Computed values

## IrSn (space group R-3m)
DFT-PBEsol results
longitudinal sound speed in the polycrystalline material: 4.120 km s⁻¹
polycrystalline transverse sound velocity: 1.880 km s⁻¹
Debye temperature (elastic): 242.8 K

## intermetallic Y2Hg2In (space group P4/mbm, no. 127)
LAK results
theoretical band gap: 0.00 eV

## vacancy-ordered double perovskite Rb2SeBr6 (space group Fm-3m), at 2 GPa
DFT-r2SCAN results
volume: 30.1 Å³ per atom

## intermetallic Os4Al (space group I4/m, no. 87)
AM05 results
theoretical band gap: 0.00 eV

## C6F8O4 (space group P-1), at 1.5 GPa
r2SCAN+D3(BJ) results
volume: 10.7 Å³ per atom

## intermetallic Mg3Cu4Ga (space group I4/mmm, no. 139)
PET-OMat-S (machine-learned potential) results
wavenumber of the lowest-lying optical phonon at the Brillouin zone centre (negative if imaginary): 55.34 cm^-1

## PdPt3In4 (space group Im-3m), +0.75% uniaxial strain along [110]
DFT-PBEsol results
volume: 17.4 Å³ per atom

## Rb2Sn3Te5 (space group C2/m)
DFT-PBEsol results
remark: without LO-TO splitting
maximum zone-center phonon frequency (no LO-TO splitting): 158 cm^-1

## Hf2CN4 (space group P-3m1, no. 164)
GLLB-SC results
theoretical minimum vertical band gap: 4.376 eV

## Mg2HgS2Te (space group P3m1, no. 156), +0.5% axial strain in the [0001] direction
DFT-HSE06 results
volume: 26.9 Å³ per atom

## Sn2GeSe3 (space group C2/c, no. 15)
DFT-r2SCAN results
E_form: -0.31 eV per atom

## double perovskite WNiSr2O6 (space group I4/m, no. 87), +1% axial strain in the [001] direction
vdW-DF-cx results
maximum local spin moment: 1.563 μ_B
measured: unstrained WNiSr2O6 (tetragonal B-site ordered double perovskite, I4/m): ordered moment 1.9 μB (for Ni, 1.5 K, neutron powder diffraction)

## IrTeBr (space group C2/m)
RPA@r2SCAN results
E_form: -0.34 eV per atom

## Sn2ZrS3Te3 (space group P3m1)
r2SCAN+rVV10 results
volume: 27.5 Å³ per atom

## intermetallic NiAuPd3In (space group P-6m2, no. 187)
DFT (LDA) results
remark: doubtful: the average over energy may be far from the value at the Fermi level itself, and can even change the other way
electronic DOS in a window of about ±0.2 eV centered on the Fermi energy: 0.516 states/eV per atom

## C6H14N2 (space group P21/c), +2.25% biaxial strain in the (001) plane
PET-MAD-S 1.6+D3(BJ) (machine-learned potential) results
volume: 7.8 Å³ per atom
measured: unstrained C6H14N2 (P21/c): volume 8.56 Å³/atom (170 K, diffraction)

## molybdenum vanadium rhenium telluride (Mo2VReTe8) (space group Imm2, no. 44)
DFT-HSE06 results
theoretical minimum vertical band gap: 1.130 eV

## intermetallic Cu5Fe (space group Cmmm, no. 65)
PET-OMat-S (machine-learned potential) results
wavenumber of the lowest-lying optical phonon at the Brillouin zone centre (negative if imaginary): 150.5 cm^-1

## Sn3Mg3Se2Te4 (space group C2/m, no. 12)
PET-MAD-S 1.6 (machine-learned potential) results
Voigt–Reuss–Hill shear modulus: 22.32 GPa
E_Hill: 56.06 GPa
Poisson's ratio (Hill): 0.256
longitudinal sound speed in the polycrystalline material: 3.536 km s⁻¹
polycrystalline transverse sound velocity: 2.025 km s⁻¹
Debye temperature (elastic): 220.8 K

## Mn6Si3Ge (space group R3m, no. 160), 6 GPa
DFT-r2SCAN results
net magnetic moment μ: 1.01 μB per atom

## rubidium iridium sulfide (RbIrS2) (space group P-3m1, no. 164)
r2SCAN+D3(BJ) results
remark: without LO-TO splitting
maximum zone-center phonon frequency (no LO-TO splitting): 351 cm^-1

## yttrium cobalt nickel silicide (Y2CoNi4Si3) (space group P-4m2, no. 115), +2% axial strain in the [100] direction
AM05 results
net magnetic moment μ: 0.20 μB per atom

## intermetallic Mo3Cr5 (space group P4/mmm, no. 123)
DFT-r2SCAN results
volume: 13.0 Å³ per atom

## potassium lithium zinc oxide (KLiZn3O4) (space group Cm, no. 8), +1.5% (001) biaxial strain, out-of-plane dimension fixed
DFT-r2SCAN results
theoretical minimum vertical band gap: 2.108 eV

## intermetallic MgTiAg4 (space group Cmmm, no. 65), +0.75% axial strain in the [100] direction
DFT-PBEsol results
electronic DOS in a window of about ±0.2 eV centered on the Fermi energy: 0.486 states/eV per atom
strain energy Es: 0.546 meV/atom
axial stress under uniaxial loading (tensile positive): 1.251 GPa

## scandium zinc sulfide (Sc6ZnS2) (space group P-62m, no. 189)
PET-OMat-S (machine-learned potential) results
E_form: -0.75 eV per atom

## LaCoIn5 (space group P4/mmm), +2.25% shear strain between [100] and [001]
DFT-HSE06 results
electronic DOS in a window of about ±0.2 eV centered on the Fermi energy: 0.300 states/eV per atom

## intermetallic CoRuNi16 (space group C2/m, no. 12), in the CoRuCu16 lattice
DFT-r2SCAN results
electronic DOS in a window of about ±0.4 eV centered on the Fermi energy: 1.093 states/eV per atom
spin polarization near the Fermi level: -69.38 %
maximum local spin moment: 2.109 μ_B

## intermetallic Ti2W2Cu3 (space group P3m1, no. 156)
DFT-r2SCAN results
electronic DOS in a window of about ±0.2 eV centered on the Fermi energy: 0.770 states/eV per atom

## Fe6C3N2 (space group R-3m, no. 166), 2 GPa
DFT-r2SCAN results
volume: 9.0 Å³ per atom

## BiY2FeO6 (space group R3)
DFT-HSE06 results
remark: not the ground state
net magnetic moment μ: 0.50 μB per atom

## ZrMn2CSi (space group Cmcm, no. 63), ferromagnetic (100) sheets with alternating magnetization
DFT-PBEsol results
electronic DOS in a window of about ±0.4 eV centered on the Fermi energy: 0.862 states/eV per atom
maximum local spin moment: 0.000 μ_B
E − EFM (FM-initialized reference): 24.08 meV per Mn atom